With hybrid DFT (HSE06), we obtain for copper pyrovanadate in Fdd2 a computed VBM–CBM gap of 3.45 eV. When it is measured, the band gap is 2.13 eV (powder, diffuse reflectance).